DFT results

Formula	Symmetry	Case	Theory	Remark	Highest zone-center phonon frequency [cm⁻¹]	lab value
palladium ditelluride	P-3m1, #164	uniaxial strain ε = -1.5% along [0001]	PET-OMat-S (machine-learned potential)	without LO-TO splitting	179	-
indium antimonide	P4/nmm, #129	in the InBi lattice	LDA	without LO-TO splitting	145	unstrained InSb (zincblende, F-43m): highest zone-centre phonon 179.6 cm⁻¹ (300 K, polarized micro-Raman)
YRe2Ga2C	P4/mmm	-	HSE06	without LO-TO splitting	580	-
In2Ga4PAs5	Pmm2, #25	-	SevenNet-l3i5+D3(BJ) (machine-learned potential)	without LO-TO splitting	347	-
CsInW2O8	P-3m1	-3% biaxial strain in the (10-10) plane, other dimensions held	PBEsol	without LO-TO splitting	1019	-
ordered Cd0.25Hg0.75O	Pm, #6	under biaxial strain of -2% in the (010) plane	HSE06+D3(BJ)	without LO-TO splitting	640	-
ordered Mg0.5Zn0.5O	P-6m2, #187	uniaxial strain ε = +2.4% along [1-100]	PBEsol	without LO-TO splitting	499	-
Cu2ZnPbS2Se2	Fmm2, #42	in the Cu2ZnGeS2Se2 lattice	PET-OMat-S (machine-learned potential)	without LO-TO splitting	330	-
RbAg3Te2	P-3m1, #164	-	HSE06	without LO-TO splitting	220	-
shirokshinite (K0.5Na0.5MgSi2O5F)	-	uniaxial strain ε = -1.5% along [100]	r²SCAN	without LO-TO splitting	1152	-
sulvanite Cu3NbS4	P-43m	-	r²SCAN	without LO-TO splitting	433	highest zone-centre phonon 440 cm⁻¹ (infrared reflectivity)
Pd2Zn3	P-3m1, #164	-	PET-OMat-S (machine-learned potential)	without LO-TO splitting	207	-
Ba2IrZnN	P4/mmm, #123	uniaxial strain ε = +2% along [110]	HSE06	without LO-TO splitting	798	-
ordered Al0.5Ga1.5NP	P3m1, #156	-	MACE-MPA-0 (machine-learned potential)	without LO-TO splitting	512	-
Ti2GeC MAX phase	P63/mmc	-	HSE06	without LO-TO splitting	653	-
CdZn3Se3Te	R3m	-	SevenNet-l3i5 (machine-learned potential)	without LO-TO splitting	190	-